formula & space group & case & method & result & experiment \\
\hline
Be & P63/mmc & at 3 GPa & PET-OMAD-S (machine-learned potential) & elastic stiffness coefficient c$_{44}$ 156.4 GPa; polycrystalline Poisson's ratio ν (Hill average) 0.106; polycrystalline longitudinal sound velocity 12.83 km/s; transverse wave speed c$_T$ in a polycrystalline solid 8.513 km/s; θ$_D$ from the mean sound velocity 1408 K & Be (P63/mmc) at ambient pressure: Poisson's ratio 0.08, longitudinal speed of sound 12.89 km/s (isotropic), transverse speed of sound 8880 m/s (293 K); Be (hcp, P63/mmc) at ambient pressure: C44 163 GPa (298 K); Be (hexagonal, P63/mmc) at ambient pressure: Debye temperature 1000 K (mean characteristic temperature) \\
TaRhAl$_2$ & P4/mmm & on the lattice of TaRhCo2 & r2SCAN & in-plane ρλ product 8.404 10⁻¹⁶ Ω m²; ρ × λ parallel to the c axis 15.28 10⁻¹⁶ Ω m² & - \\
CSi7 & P-4m2 & - & PBEsol & mean atomic volume 17.3 Å3/atom & - \\
LiI & Fm-3m & +0.75% biaxial strain in the (001) plane & PBEsol & lowest Γ-point phonon frequency excluding acoustic modes (imaginary reported as negative) 145.7 cm⁻¹ & - \\
tetragonal SrSi$_2$ & - & - & PBEsol & K$_0$ 59 GPa & SrSi2 (SrSi2 type, P4332): bulk modulus 50.3 GPa \\
TiMoN2 & P63/mmc & - & r2SCAN & formation energy -1.08 eV per atom & - \\
half-Heusler LiAlSi & - & at 5 GPa & rSCAN & mean atomic volume 16.2 Å3/atom & LiAlSi (F-43m) at ambient pressure: volume 17.38 Å³/atom (diffraction) \\
sphalerite-type CdTe & - & - & PBEsol & arithmetic mean of the Voigt and Reuss shear moduli 14.08 GPa; Young's modulus (Voigt–Reuss–Hill average) 37.98 GPa; elastic stiffness coefficient c$_{11}$ 53.17 GPa; elastic stiffness coefficient c$_{12}$ 36.12 GPa; elastic stiffness coefficient c$_{44}$ 19.71 GPa & shear modulus 14.2 GPa, Young's modulus 37 GPa (zincblende), C11 53.3 GPa (zinc blende), C12 36.8 GPa (298 K), C44 19.9 GPa (cubic, single crystal) \\